DFT results

* gamma-InSe (R3m): PBE+D3 E_form -0.55 eV atom⁻¹ [measured: formation enthalpy = -118 kJ/mol (at 298 K)]
* HfTiNb4Mn2P4 (Pm, no. 6): DFT (PBE) (remark: doubtful: it includes the strain energy of another functional's geometry) E_form -0.81 eV atom⁻¹
* InF3 (indium fluoride) (R-3c, no. 167), Ga_{In}, site fraction 1/8: rVV10 (remark: doubtful: it includes the strain energy of another functional's geometry) substitution energy -0.29 eV
* stishovite (silica) (P4_2/mnm, no. 136), (100) face, film 12.7 angstroms in thickness: DFT (PBE) E_surf 0.95 J/m² [measured: SiO2 (phase not stated): mean surface energy = 0.307 J/m² (silica)]
* ScSb3Se2Te4, neutral Sb vacancy (site 3 of 3) in a sheet, 20-atom cell: hybrid DFT (HSE06) (remark: doubtful) E_vac − E_CBM 5.07 eV
* Mg2ScTa (Pmm2, no. 25), Nb_{Ta}, 25% Nb doping: SCAN D(E) averaged from about 0.4 eV below to about 0.4 eV above EF 0.897 states/eV per atom
* NaSrAs (P-62m), Te substituting for As (next to 6 Na and 3 Sr), 1 in 9: DFT (PBE) calculated widest gap in the density of states around EF 0.828 eV, calculated energy gap between occupied and unoccupied states 0.000 eV
* ScAl3O6 (P-3m1), (10-10) surface, 10.9 Å film: DFT (PBEsol) (remark: doubtful: it includes the strain energy of another functional's geometry) E_surf 1.44 J/m²
* MgCu (P4mm, no. 99), Vac_{Cu}× (14-fold site), 24-atom supercell: DFT (PBE) D(E) averaged from about 0.4 eV below to about 0.4 eV above EF 0.316 states/eV per atom
* WSiC2 (P6_3mc, no. 186): MACE-MPA-0 (machine-learned potential) (remark: without LO-TO splitting) ω_max(Γ) 664 cm^-1
* PtNiGeSi (P2_1/m, no. 11), (010) face, film 7.1 angstroms in thickness: DFT (PBE) WF 4.69 eV
* Be12Ti (C2/m, no. 12), Vac_{Be}× (12-fold site), 26-atom supercell: r²SCAN+rVV10 D(E) averaged from about 0.4 eV below to about 0.4 eV above EF 0.209 states/eV per atom
* HfTiMo2C4 (C2/m, no. 12), (010) face, film 6.2 angstroms in thickness: PET-OMAD-S (machine-learned potential) E_surf 3.09 J/m²
* Al3N2As (P3m1, no. 156), (11-20) face, film 9.8 angstroms in thickness: DFT (PBEsol) WF 3.92 eV
* Tl4In3GaSe8 (P-42m): DFT (r2SCAN) mass per unit volume 6.821 g/cm³, ⟨dNN⟩ 2.761 Å, cell length a 8.171 Å, c lattice constant 6.795 Å, mean nearest-neighbour (NN) distance of indium for a coordination number of 4 2.619 Å, mean nearest-neighbour (NN) distance of gallium for a coordination number of 4 2.456 Å
* O3-sodium cobalt oxide: DFT (PBE) E_form -1.29 eV atom⁻¹
* BaSrTi2O6 (BST50) (P4/mmm, no. 123): PBE+U calculated electronic band gap 2.19 eV [measured: BaSrTi2O6 (alloy, Pm-3m): band gap = 3.46 eV (film, optical absorption edge)]
* HfZrNbN3 (Imm2), (010) surface, 4.5 Å film: DFT (PBE) (remark: doubtful) D(E) averaged from about 0.2 eV below to about 0.2 eV above EF 0.459 states/eV per atom
* WTe2 (Pmn21): PBE+D3(BJ) average volume per atom 24.5 A^3/atom
* MgHgO2 (P3m1, no. 156): DFT (PBEsol) cell length a 3.373 Å, c lattice constant 5.844 Å, mass per unit volume 7.407 g/cm³, ⟨dNN⟩ 2.029 Å, closest atom–atom distance 1.941 Å
* TaSbO4F2 (I-42m, no. 121): DFT (PBEsol) (remark: doubtful: the cell and its end members may not have kept one structure) energy relative to the composition-weighted average of TaO2F and SbO2F in their P42/mmc forms -46.14 meV per atom
* L11 PtAg (R-3m), Li substituting for Ag, 6.25% Li: vdW-DF2 D(E) averaged from about 0.4 eV below to about 0.4 eV above EF 0.466 states/eV per atom
* Cd2SSe (R3m, no. 160), (11-20) face, film 4.2 angstroms in thickness: HSE06@PBE E_vac − E_CBM 3.55 eV
* L12 Ni3Fe, (111) face, film 6.1 angstroms in thickness: MACE-MPA-0 (machine-learned potential) E_surf 2.15 J/m²